At the GW (G0W0@PBE) level, open-framework silicon (Si24) (at 8 GPa) shows a theoretical bandgap energy of 0.88 eV. In experiments on Si (Cmcm) at ambient pressure, the band gap is 1.29 eV (powder, optical absorption edge).

According to PBE+D3(BJ), Sn<sub>3</sub>S<sub>2</sub>Se<sub>4</sub> (R3) (at 0.5 GPa) (remark: doubtful) has an ε(0) of 20.2.

At the PBE+D3(BJ) level, Al<sub>2</sub>SeTe<sub>2</sub> (R-3m) shows a heat of formation of -0.43 eV per atom.

According to DFT (PBE), chalcopyrite silver indium sulfide (remark: without LO-TO splitting) has a highest Γ-point phonon frequency of 300 cm⁻¹.

At the DFT (PBE) level, AlSc<sub>5</sub>N<sub>6</sub> (P-6m2) shows a reciprocal of the direction-averaged inverse hole effective mass of 0.368 m_0.

According to DFT (PBE), rocksalt hafnium nitride (at 2 GPa) (remark: without LO-TO splitting) has a highest Γ-point phonon frequency of 481 cm⁻¹.

According to DFT (PBE), Fe<sub>4</sub>TaHf (P6<sub>3</sub>mc) (under biaxial strain of +1.5% in the (0001) plane, other dimensions fixed) has a total magnetic moment per atom of 1.01 μ_B/atom.

At the HSE06 hybrid DFT level, TiPS<sub>3</sub> (C2/m) shows a theoretical bandgap energy of 0.00 eV.

At the DFT (PBE) level, rutile magnesium fluoride shows an a-axis lattice constant of 4.684 angstrom, a cell parameter along the c axis of 3.084 angstrom, a D<sub>calc</sub> of 3.058 g/cm³ and an average nearest-neighbor distance of 2.010 angstrom. Experiment gives MgF2 (P42/mnm) a = 4.621, c = 3.05 Å (sellaite, rutile type, 291 K, X-ray diffraction) and a density of 3.148 g/cm³ (sellaite, artificial material).

At the PBE+D3(BJ) level, B<sub>2</sub>NP (Cm) shows a compression modulus of 193 GPa.

At the PBE+D3(BJ) level, cadmium chloride (R-3m) ((0001) in-plane biaxial strain of +3%) shows a strain along the (0001) plane normal of -3.077 %.

According to DFT (PBE), marcasite-type ruthenium diarsenide (Pnnm) (ε_[010] = -0.75%, uniaxial) (remark: without LO-TO splitting) has a highest Γ-point phonon frequency of 296 cm⁻¹.

According to PET-OMat-S (machine-learned potential), MnCoNi6 (R-3m) has a heat of formation of 0.06 eV per atom.

At the DFT (PBEsol) level, Pb3GeO5 (I4/mcm) shows a heat of formation of -1.28 eV per atom.

According to DFT (PBEsol), AgCo<sub>3</sub> (I4/mmm) (magnetic ordering: ferromagnetic) (remark: doubtful: it includes the strain energy of another functional's geometry) has a heat of formation of 0.37 eV per atom.

According to DFT (PBE), Li2GeS3 (Cc) (remark: doubtful) has an electron effective mass of 0.63 m_0.